Computed values

Compound & Symmetry & System & Functional & Remark & Result & measured \\
\hline
NiRbAsF$_6$ & No. 143 & on the lattice of RbNiSbF6 & CHGNet 0.3.0 (machine-learned potential) & - & lowest optical-branch frequency at the BZ center (negative for an imaginary mode) 36.24 cm⁻¹ & - \\
AgAuSb$_4$ & No. 10 & - & optPBE-vdW & - & theoretical band gap E$_g$ 0.00 eV & - \\
AgCuZr$_4$ & No. 123 & - & PBEsol & - & lowest optical-branch frequency at the BZ center (negative for an imaginary mode) 79.76 cm⁻¹ & - \\
SrPd2SiAs & I4mm & on the lattice of SrPd2SiP & PBEsol & - & DOS near E$_F$ (about ±0.2 eV) 0.438 states/eV per atom & - \\
LiScCaS$_3$ & No. 12 & - & GAM & doubtful: it includes the strain energy of another functional's geometry & formation energy -1.50 eV per atom & - \\
BiSbTe$_2$I$_2$ & No. 6 & - & r²SCAN+D3(BJ) & - & cell volume per atom 37.5 Å^3/atom & - \\
Au$_2$Cs$_4$PAs & No. 38 & - & optB88-vdW & - & cell volume per atom 36.5 Å^3/atom & - \\
2H-SnS$_2$ & - & +2.25% shear strain between [1-100] and [0001] & PET-MAD-S 1.6+D3(BJ) (machine-learned potential) & without LO-TO splitting & maximum zone-center phonon frequency (no LO-TO splitting) 353 cm⁻¹ & unstrained SnS2 (P-3m1): highest zone-centre phonon 339 cm⁻¹ (single crystal, room-temperature far-infrared reflectivity) \\
Ti4TaW3Al2 & P4mm & - & MACE-MPA-0 (machine-learned potential) & without LO-TO splitting & maximum zone-center phonon frequency (no LO-TO splitting) 264 cm⁻¹ & - \\
Ag$_2$TiHf & No. 99 & - & RPA@r²SCAN & - & formation energy -0.07 eV per atom & - \\
Al$_2$GaN$_2$P & No. 8 & +2.4% biaxial strain in the (100) plane & r2SCAN & without LO-TO splitting & maximum zone-center phonon frequency (no LO-TO splitting) 670 cm⁻¹ & - \\
Rb4Br2IClF4 & Amm2 & - & HSE06 & - & theoretical minimum direct energy gap 3.532 eV; orientationally averaged effective hole mass (harmonic average) 2.277 m0 & - \\